* tetragonal intermetallic IrCu2 in I4/mmm, ε_biax = -1% in the (110) plane: CHGNet 0.3.0 (machine-learned potential) mean atomic volume 13.0 Å³/atom
* hexagonal MgIn2GeO6 in P-6m2: MACE-MPA-0 (machine-learned potential) mean atomic volume 12.3 Å³/atom
* orthorhombic SiGe3O8 in Immm, ε_biax = -1% in the (001) plane: rigid-ion Morse (force field) mean atomic volume 9.0 Å³/atom
* monoclinic gallium aluminum phosphide Ga2AlP3 in Cm: MACE-MPA-0 (machine-learned potential) mean atomic volume 21.0 Å³/atom
* monoclinic Cd2SeSO8 in Pm, ε_biax = -1% in the (001) plane: GGA-PBE mean atomic volume 13.6 Å³/atom
* monoclinic BiMn2SbO6 in Cm: GGA-PBE mean atomic volume 13.1 Å³/atom
* orthorhombic indium gallium aluminum antimonide In2GaAlSb4 in Pmm2: SevenNet-l3i5 (machine-learned potential) mean atomic volume 33.2 Å³/atom
* monoclinic In5PAs4 in Cm, ε_biax = -1.5% in the (001) plane: GGA-PBEsol mean atomic volume 27.2 Å³/atom
* orthorhombic calcium titanium tin oxide Ca2TiSnO6 in Pmm2: GGA-PBEsol mean atomic volume 12.6 Å³/atom
* monoclinic AsPO5 in Cc: GGA-PBE mean atomic volume 15.2 Å³/atom; vs observed: AsPO5 (P212121): volume 11.14 Å³/atom (diffraction)
* HfTi3Si4 in Pm, -2.4% uniaxial strain along [001]: GGA-PBEsol mean atomic volume 14.9 Å³/atom
* W2B in I4/mcm, -3% biaxial strain in the (001) plane: GGA-PBE mean atomic volume 12.1 Å³/atom; vs observed: unstrained W2B (I4/mcm): volume 12.26 Å³/atom (diffraction)
* In2BrI in Cm, -1% biaxial strain in the (001) plane: PET-OMAD-S (machine-learned potential) mean atomic volume 32.3 Å³/atom
* orthorhombic hafnium titanium nitride Hf3TiN4 in Pmm2, -0.75% axial strain in the [001] direction: PET-OMat-S (machine-learned potential) mean atomic volume 11.2 Å³/atom
* cubic caesium germanium bromide in Pm-3m: GGA-PBEsol mean atomic volume 32.7 Å³/atom
* orthorhombic intermetallic ScMnCo in Amm2, ε_biax = +2% in the (100) plane: MACE-MPA-0 (machine-learned potential) mean atomic volume 14.3 Å³/atom
* orthorhombic zirconium monosilicide in Cmmm: GGA-PBE mean atomic volume 18.2 Å³/atom; vs observed: ZrSi (Cmcm): volume 17.49 Å³/atom (diffraction)
* monoclinic tantalum chromium vanadium nitride TaCr3VN5 in Cm: SCAN mean atomic volume 8.7 Å³/atom
* rhombohedral magnesium tin arsenide MgSnAs2 in R3m, -1.5% axial strain in the [0001] direction: MACE-MPA-0 (machine-learned potential) mean atomic volume 28.5 Å³/atom
* orthorhombic In4B4As3Sb5 in Pmm2: r2SCAN meta-GGA mean atomic volume 23.8 Å³/atom
* monoclinic vanadium chromium hydride VCrH in Cm: PET-MAD-S 1.6 (machine-learned potential) mean atomic volume 8.9 Å³/atom
* rhombohedral intermetallic AlCu in R-3m, ε_biax = +2.4% in the (10-10) plane: GGA-PBE mean atomic volume 14.1 Å³/atom; vs observed: unstrained AlCu (C2/m): volume 14.03 Å³/atom (diffraction)
* tetragonal intermetallic AgCu2AuSn2 in I4mm: GGA-PBEsol mean atomic volume 17.8 Å³/atom
* orthorhombic hafnium zirconium selenide HfZr3Se8 in Amm2: GGA-PBEsol mean atomic volume 23.2 Å³/atom